Calculated properties

Compound & Symmetry & System & measured & Method & Remark & Result \\
\hline
Zr$_{4}$NbAu$_{3}$ & P4/mmm, tetragonal & Pd atom occupying an Au lattice site (8-fold site), site fraction 1/12 & - & r²SCAN-L & - & electronic density of states near the Fermi level (within about 0.4 eV) 1.127 states/eV per atom \\
C11b Zr$_{2}$Cu & - & - & formation enthalpy = -33 kJ/mol (by calorimetry) & r2SCAN & - & formation energy -0.14 eV atom⁻¹ \\
Al7P4As3 & P1 & neutral P vacancy (site 2 of 2), 28-atom cell & - & SCAN+rVV10 & - & total magnetization of the cell 1 Bohr magnetons; maximum local spin moment 0.048 Bohr magnetons \\
TaCl3Br & C2/m & - & - & r²SCAN+D3(BJ) & - & polycrystalline shear modulus in the Voigt-Reuss-Hill approximation 9.61 GPa; VRH-averaged elastic modulus E 24.57 GPa; Hill-averaged Poisson ratio 0.278 \\
Ti4CoZn3 & P4/mmm & (110) surface, 6.4 Å film & - & r2SCAN & - & total magnetic moment per atom 0.40 Bohr magnetons per atom \\
CuMn2Ge2 & Pmma & neutral Cu interstitial, 30-atom cell, from the pure elements & - & HSE06 & doubtful: it includes the strain energy of another functional's geometry & ΔE$_{f}$ -0.04 eV \\
α-molybdic anhydride & Pnma, orthorhombic & Zr atom occupying a Mo lattice site, x_Zr = 12.5% & - & r²SCAN+rVV10 & - & average distance from the impurity site to the 4 nearest atoms 2.063 Å; volume change per atom -2.607 % \\
elemental gallium-III & - & (100) facet, slab thickness = 11.2 Å & bulk Ga (Cmce): band gap = 0 eV (a metal, no gap) & PBEsol+D3 & - & theoretical E$_{g}$ 0.00 eV \\
HoTlS$_{2}$ & R$\bar{3}$m, rhombohedral & - & - & r2SCAN & not the ground state & maximum local spin moment 3.923 Bohr magnetons \\
Mg$_{4}$Hf$_{4}$Sb$_{3}$As & Amm2, orthorhombic & - & - & r2SCAN & - & mean atomic volume 22.3 Å³ per atom \\
CaRuSn & - & (100)-oriented slab, about 9 Å thick, orientation given in the ordered crystal's axes, with strontium in place of the outermost calcium & - & r2SCAN & - & theoretical E$_{g}$ 0.00 eV \\
BaAu2InSn & I-4m2 & - & - & PET-OMat-S (machine-learned potential) & - & formation energy -0.57 eV atom⁻¹ \\
TiSiC$_{2}$ & P$\bar{4}$m2, tetragonal & (100) facet, slab thickness = 7.9 Å & - & MS-PBEl & - & EA 3.60 eV \\
beta-strontium carbodiimide & R$\bar{3}$m, rhombohedral & (10$\bar{1}$0) facet, slab thickness = 3.4 Å & - & r²SCAN+SOC & doubtful: it includes the strain energy of another functional's geometry & surface energy γ 0.77 J m-2 \\
Y$_{2}$RuCo & Fm$\bar{3}$m, cubic & (110) facet, slab thickness = 11.8 Å & - & PBEsol & - & surface energy γ 1.66 J m-2 \\
V$_{3}$Cr$_{4}$ & R3m, rhombohedral & (11$\bar{2}$0) facet, slab thickness = 10.1 Å & - & r²SCAN+rVV10 & doubtful: it includes the strain energy of another functional's geometry & surface energy γ 3.54 J m-2 \\
VRu$_{2}$Si & P4/mmm, tetragonal & Cr atom occupying a vanadium lattice site, site fraction 1/8 & - & r2SCAN & - & spin polarisation in the vicinity of the Fermi level 70.73 %; maximum local spin moment 3.033 Bohr magnetons \\
LaFeSn$_{3}$ & I4mm, tetragonal & - & - & PBEsol & - & mean atomic volume 23.3 Å³ per atom \\
Ta$_{4}$In & I4/m, tetragonal & (001) facet, slab thickness = 3.5 Å & - & WC & doubtful & electronic density of states near the Fermi level (within about 0.2 eV) 1.020 states/eV per atom \\
PdCl2 & - & neutral Pd vacancy in a sheet, 36-atom cell & - & r2SCAN & - & EA 6.29 eV \\
IrGe4 & C2/c & neutral Ir vacancy, 30-atom cell & - & r2SCAN & - & average outward displacement of the defect's nearest neighbors -0.223 Å; max. displacement of host atoms 0.568 Å \\
InAl$_{7}$As$_{8}$ & Pmm2, orthorhombic & neutral As vacancy (site 2 of 6), 32-atom supercell, elemental reference states & - & MACE-MPA-0 (machine-learned potential) & - & ΔE$_{f}$ 3.67 eV \\
Na4UO5 & I4/m & V substituting for U, 1 in 4 & - & r2SCAN & - & total magnetization of the cell 0.999 Bohr magnetons; maximum local spin moment 0.245 Bohr magnetons \\
HgZnSeTe & Pm, monoclinic & neutral Te vacancy (next to 3 Hg and 1 Zn), supercell of 24 atoms & - & r2SCAN & - & average outward displacement of the defect's nearest neighbors -0.150 Å; max. displacement of host atoms 0.840 Å \\